Computed values

VHfS<sub>4</sub> [I-4], without spin polarization
functional: WC
D(E) averaged from about 0.4 eV below to about 0.4 eV above E<sub>F</sub>: 0.878 states/eV per atom

Fe<sub>14</sub>CoCd [Cmmm], (001) plane strained biaxially by +1.2%
functional: DFT-r2SCAN
D(E) averaged from about 0.4 eV below to about 0.4 eV above E<sub>F</sub>: 0.624 states/eV per atom
near-E<sub>F</sub> spin polarization: -58.98 %
maximum site-projected spin moment: 2.807 Bohr magnetons
mean in-plane stress (negative in compression): 3.566 GPa

Pt<sub>3</sub>PdSe<sub>8</sub> [R-3m], applied [11-20]–[0001] shear of +5.4%
functional: r²SCAN-L
D(E) averaged from about 0.4 eV below to about 0.4 eV above E<sub>F</sub>: 0.153 states/eV per atom

GeFe2O4 [Fd-3m], -3% biaxial strain in the (111) plane
functional: DFT-r2SCAN
D(E) averaged from about 0.4 eV below to about 0.4 eV above E<sub>F</sub>: 0.291 states/eV per atom
near-E<sub>F</sub> spin polarization: -99.09 %
maximum site-projected spin moment: 3.691 Bohr magnetons
strain energy E<sub>s</sub>: 5.872 meV atom⁻¹
mean in-plane stress (negative in compression): -5.404 GPa
measured: unstrained GeFe2O4 (Fd-3m): ordered moment = 4.05 μB (for Fe, 1.8 K, neutron powder diffraction)

C18H10F2N2O4 [P-1]
functional: PBEsol+D3(BJ)
D(E) averaged from about 0.4 eV below to about 0.4 eV above E<sub>F</sub>: 0.089 states/eV per atom

MoZrSeTe3 [P3m1]
functional: r²SCAN+rVV10
D(E) averaged from about 0.4 eV below to about 0.4 eV above E<sub>F</sub>: 0.287 states/eV per atom

BaSrCa<sub>2</sub>Zn<sub>4</sub>Ge<sub>4</sub> [C2/m]
functional: DFT-HSE06
D(E) averaged from about 0.4 eV below to about 0.4 eV above E<sub>F</sub>: 0.129 states/eV per atom

Ta12RhAuSb2 [Pmm2], +1.6% biaxial strain in the (001) plane
functional: DFT-HSE06
D(E) averaged from about 0.4 eV below to about 0.4 eV above E<sub>F</sub>: 0.588 states/eV per atom
strain energy E<sub>s</sub>: 12.89 meV atom⁻¹
mean in-plane stress (negative in compression): 6.979 GPa

BaSr2CaMg4Co4Ga8 [I4/mmm]
functional: HSEsol
D(E) averaged from about 0.4 eV below to about 0.4 eV above E<sub>F</sub>: 0.425 states/eV per atom

Sc<sub>8</sub>BiSbTe<sub>6</sub> [Fmm2], under uniaxial strain of +2% in the [010] direction
functional: DFT-r2SCAN
D(E) averaged from about 0.4 eV below to about 0.4 eV above E<sub>F</sub>: 0.637 states/eV per atom
strain energy E<sub>s</sub>: 2.444 meV atom⁻¹
tension-positive uniaxial stress: 1.344 GPa

Co8ZnInAl6 [Fmmm]
functional: DFT-r2SCAN
D(E) averaged from about 0.4 eV below to about 0.4 eV above E<sub>F</sub>: 0.382 states/eV per atom

Au<sub>6</sub>In<sub>5</sub> [C2/m], under uniaxial strain of -3% in the [100] direction
functional: DFT-r2SCAN
D(E) averaged from about 0.4 eV below to about 0.4 eV above E<sub>F</sub>: 0.320 states/eV per atom
strain energy E<sub>s</sub>: 3.737 meV atom⁻¹
tension-positive uniaxial stress: -1.946 GPa

NbMoSiC<sub>3</sub> [P3m1], ordering with P3m1 symmetry, 21% of pairs unlike
functional: DFT-HSE06
remark: doubtful: a label or description may not fit the structure that was computed
D(E) averaged from about 0.4 eV below to about 0.4 eV above E<sub>F</sub>: 0.340 states/eV per atom

ZrTiN<sub>2</sub> [C2/m]
functional: DFT-r2SCAN
D(E) averaged from about 0.4 eV below to about 0.4 eV above E<sub>F</sub>: 0.390 states/eV per atom
energy relative to the C2 ordering: -9.262 meV atom⁻¹

TaW3Co8 [P-4m2]
functional: DFT-PBEsol
D(E) averaged from about 0.4 eV below to about 0.4 eV above E<sub>F</sub>: 1.534 states/eV per atom
near-E<sub>F</sub> spin polarization: -5.85 %
maximum site-projected spin moment: 0.207 Bohr magnetons

Pd<sub>2</sub>AuTl [Pm-3m]
functional: DFT-PBEsol
D(E) averaged from about 0.4 eV below to about 0.4 eV above E<sub>F</sub>: 0.418 states/eV per atom

LaSbS [P4/nmm]
functional: DFT-r2SCAN
remark: doubtful
D(E) averaged from about 0.4 eV below to about 0.4 eV above E<sub>F</sub>: 0.082 states/eV per atom

Sc<sub>2</sub>Ni<sub>2</sub>Se<sub>7</sub> [Fd-3m]
functional: DFT-PBEsol
D(E) averaged from about 0.4 eV below to about 0.4 eV above E<sub>F</sub>: 0.406 states/eV per atom

Y<sub>6</sub>Si<sub>2</sub>PTe<sub>3</sub> [C2/m], biaxially strained by +3% in the (001) plane, cell otherwise fixed
functional: DFT-PBEsol
D(E) averaged from about 0.4 eV below to about 0.4 eV above E<sub>F</sub>: 0.259 states/eV per atom
strain energy E<sub>s</sub>: 22.05 meV atom⁻¹
mean in-plane stress (negative in compression): 4.301 GPa

Ti<sub>7</sub>CoCu<sub>8</sub> [Pmm2], under uniaxial strain of -3% in the [001] direction
functional: WC
D(E) averaged from about 0.4 eV below to about 0.4 eV above E<sub>F</sub>: 0.703 states/eV per atom

Np<sub>2</sub>Se<sub>5</sub> [P4<sub>2</sub>/nmc]
functional: DFT-PBEsol
D(E) averaged from about 0.4 eV below to about 0.4 eV above E<sub>F</sub>: 1.780 states/eV per atom
near-E<sub>F</sub> spin polarization: 91.84 %

Fe<sub>2</sub>IrZn [Cmmm], parallel spin configuration
functional: DFT-HSE06
D(E) averaged from about 0.4 eV below to about 0.4 eV above E<sub>F</sub>: 0.326 states/eV per atom
near-E<sub>F</sub> spin polarization: -8.93 %
maximum site-projected spin moment: 3.261 Bohr magnetons

HfZr<sub>2</sub>Mg<sub>3</sub> [I4/mmm], (110) plane strained biaxially by -2%
functional: DFT-r2SCAN
D(E) averaged from about 0.4 eV below to about 0.4 eV above E<sub>F</sub>: 0.660 states/eV per atom
strain energy E<sub>s</sub>: 2.996 meV atom⁻¹
mean in-plane stress (negative in compression): -1.073 GPa

Nb5WC3N3 [P3m1], -1.5% biaxial strain in the (10-10) plane
functional: DFT-PBEsol
D(E) averaged from about 0.4 eV below to about 0.4 eV above E<sub>F</sub>: 0.371 states/eV per atom
strain energy E<sub>s</sub>: 11.34 meV atom⁻¹
mean in-plane stress (negative in compression): -11.23 GPa